Computed values

With rSCAN, we obtain for Ge₂SiC (Pmm2) a density of states within about 0.2 eV of the Fermi energy of 0.139 states/eV per atom.
Calculations on cubic LaH₂ with DFT (PBE) yield a V/N of 15.1 Å³/atom. Measurements on LaH2 (Fm-3m) find a volume of 15.17 Å³/atom (diffraction).
With MACE-MPA-0 (machine-learned potential), we obtain for Al₄CoIr (Cmmm) a Hill-averaged shear modulus G_H of 72.31 GPa and a VRH-averaged elastic modulus E of 185.6 GPa.
With MACE-MPA-0 (machine-learned potential), we obtain for ε-In₂S₃ (biaxially strained by +2.4% in the (0001) plane, cell otherwise fixed) a lowest optical-branch frequency at the BZ center (negative for an imaginary mode) of 52.15 cm-1.
Calculations on CuCoSbP (P3m1) (biaxially strained by +2% in the (11-20) plane) with DFT-LDA yield a density of states within about 0.2 eV of the Fermi energy of 0.521 states/eV per atom, a mean Fermi speed of 5.147 10⁵ m/s, a strain energy E_s of 5.979 meV/atom and a mean in-plane stress (negative in compression) of 3.162 GPa.
With r2SCAN+D3(BJ), we obtain for CuSnO2 (P4mm) (remark: doubtful: it relaxed to a cell whose proportions differ from the given one's by over 8%) a density of states within about 0.2 eV of the Fermi energy of 0.240 states/eV per atom and a mean Fermi speed of 5.086 10⁵ m/s.
Calculations on ZnLa2P2Te (P-6m2) with DFT (PBE) yield a formation energy of -1.05 eV/atom.
Calculations on phenacite-type Ge₃N₄ (-1.6% uniaxial deformation along [0001]) with HSE06@PBE yield a calculated smallest direct gap of 3.296 eV.
Calculations on TiZnCl₆ (R-3) with PET-MAD-S 1.6 (machine-learned potential) yield an elastic stiffness coefficient c44 of 21.33 GPa, a Hill-averaged Poisson ratio of 0.232, a longitudinal sound velocity v_l (polycrystalline) of 4.462 km s⁻¹, a speed of sound (shear waves, polycrystal) of 2.635 km s⁻¹ and an elastic Debye temperature θ_D of 310.8 K.
With DFT (PBEsol), we obtain for a nanosheet of CrI₃ (in-plane strain: +0.75%, biaxial) a mean nearest-neighbor separation of 2.694 angstrom, a z_max − z_min of the atomic positions of 3.071 angstrom, a shortest Cr nearest-neighbour distance of 2.694 angstrom and a maximum distance from Cr to its first-shell neighbors of 2.694 angstrom.
Calculations on Al₄PSbAs₂ (I-4) (biaxially strained by +0.8% in the (001) plane) with DFT (PBEsol) (remark: without LO-TO splitting) yield a highest phonon wavenumber at q = 0 (without LO–TO splitting) of 386 cm-1.
Calculations on RuZrN₂ (R-3m) (+1.5% uniaxial deformation along [11-20]) with optB88-vdW yield a strain energy E_s of 3.193 meV/atom and a uniaxial stress σ (positive in tension) of 6.479 GPa.
Calculations on defect chalcopyrite CdGa2Te4 (I-4) (+2% biaxial strain in the (100) plane, other dimensions held) with DFT (PBEsol) yield a mean nearest-neighbor separation of 2.677 angstrom, a shortest Cd nearest-neighbour distance of 2.835 angstrom and a maximum distance from Cd to its first-shell neighbors of 2.835 angstrom.
Calculations on Sc₃InO₆ (R3) with SevenNet-0 (machine-learned potential) (remark: without LO-TO splitting) yield a highest phonon wavenumber at q = 0 (without LO–TO splitting) of 612 cm-1.
Calculations on Sn2GeSiO8 (I-4) with HSE06@PBE yield a calculated smallest direct gap of 3.392 eV.
With MACE-MPA-0 (machine-learned potential), we obtain for Ni₂CoFe (R3m) a formation energy of 0.06 eV/atom.
Calculations on a sheet of Bi2S3 with revPBE+D3(BJ) yield a conduction band minimum below the vacuum level of 5.13 eV.
Calculations on AlTl₃ (P-6m2) (at p = 1 GPa) with PW91 (remark: doubtful) yield a density of states within about 0.2 eV of the Fermi energy of 0.339 states/eV per atom.
Calculations on Ga₂MnSe₄ (I-42m) with PET-OMat-S (machine-learned potential) yield a formation energy of -0.56 eV/atom.
With optB88-vdW, we obtain for TaInSe2 (P-6m2) a V/N of 24.5 Å³/atom.
Calculations on a nanosheet of Ti₃S₅Se with r2SCAN meta-GGA yield a conduction band minimum below the vacuum level of 5.69 eV.
Calculations on ZnNi₂TiSr (Amm2) with optB86b-vdW (remark: doubtful: it includes the strain energy of another functional's geometry) yield a formation energy of -0.04 eV/atom.
With GW (G₀W₀@PBE), we obtain for Al₂Se₃ (P-3m1) a calculated smallest direct gap of 1.909 eV. Experimentally, Al2Se3 (defect wurtzite, P63mc) has a band gap of 3.1 eV (300 K).
With DFT (PBEsol), we obtain for SnHf2SiO8 (Pm) a formation energy of -2.87 eV/atom.
With DFT (PBE), we obtain for Nb an incompressibility of 171 GPa. In experiments on it, the bulk modulus is 170.3 GPa (bcc, polycrystal, 298 K).
Calculations on NbLiS₃ (R-3) (+1.5% uniaxial deformation along [1-100]) with PET-OMat-S (machine-learned potential) yield a strain energy E_s of 0.907 meV/atom and a uniaxial stress σ (positive in tension) of 0.949 GPa.
With PET-OMat-S (machine-learned potential), we obtain for rhombohedral In₂O₃ a V/N of 13.3 Å³/atom. In the lab, it shows a volume of 12.61 Å³/atom (diffraction).
Calculations on a nanosheet of PbO with r2SCAN meta-GGA yield an ionization potential (IP) of 5.01 eV.
Calculations on a nanosheet of MoWO₆ (in-plane strain: +1%, biaxial) with r2SCAN meta-GGA (remark: doubtful) yield an ionization potential (IP) of 8.95 eV.
Calculations on GeBi₄Te₇ (P-3m1) (+2.4% uniaxial deformation along [11-20]) with rev-vdW-DF2 yield an a-axis lattice constant of 4.398 angstrom, a lattice parameter c of 23.75 angstrom, a mass density of 7.416 g/cm3, a mean nearest-neighbor separation of 3.081 angstrom, a shortest Te nearest-neighbour distance of 3.022 angstrom and a maximum distance from Te to its first-shell neighbors of 3.288 angstrom. Measurements on unstrained GeBi4Te7 (P-3m1) find a = 4.348, c = 23.92 Å. Measurements on unstrained GeBi4Te7 (trigonal, P-3m1) find a density of 7.638 g/cm³ (from X-ray cell).
Calculations on TiCr₃Si₄ (R3) with DFT (PBE) yield a V/N of 12.8 Å³/atom.
Calculations on ReMoW₂S₈ (P3m1) with PBE+D3(BJ) yield an a-axis lattice constant of 3.149 angstrom, a lattice parameter c of 24.06 angstrom, a mass density of 7.285 g/cm3 and a mean nearest-neighbor separation of 2.402 angstrom.